HSE06 gives Ba2La2O5 (P21/c) a theoretical lowest direct bandgap of 5.358 eV. PBEsol+U gives LuZrBi (P4/nmm) a theoretical bandgap energy of 0.00 eV. WC gives Cs2MnF4 (I4/mmm) (remark: doubtful: it includes the strain energy of another functional's geometry) a heat of formation of -2.54 eV per atom. PBEsol gives CsTaI3 (P63/mmc) a heat of formation of -0.82 eV per atom. TASK gives CaCuFeGe2 (I-4m2) (remark: not the ground state) a DOS near EF (about ±0.2 eV) of 0.446 states/eV per atom, a spin polarization P close to the Fermi level of -38.77 % and a highest spin magnetic moment among all atomic sites of 2.973 μ_B. Experimentally, C4H5BrN2O (P-1) at ambient pressure has a volume of 11.53 Å³/atom (293 K, diffraction). PET-MAD-S 1.6+D3(BJ) (machine-learned potential) gives C4H5BrN2O (P-1) (at 3 GPa) a cell volume per atom of 9.1 Å³/atom. r2SCAN gives FeSi-type ruthenium monosilicide (P213) (+1.5% biaxial strain in the (111) plane) a cell volume per atom of 13.3 Å³/atom. r2SCAN predicts that Na2TlInBr4 (Imma) has a me* of 0.50 mₑ. PBEsol predicts that Hf5Bi4 (I4/m) (+0.8% biaxial strain in the (001) plane) has a cell volume per atom of 25.3 Å³/atom. PBEsol predicts that Ca6HfS8 (Fm-3m) (+1.5% uniaxial strain along [111]) has a me* of 0.52 mₑ. r2SCAN gives In2Al2NP3 (Pmm2) a heat of formation of -0.53 eV per atom. PBEsol predicts that NaSrHgBi (F-43m) (remark: doubtful) has a reciprocal of the direction-averaged inverse hole effective mass of 0.259 mₑ.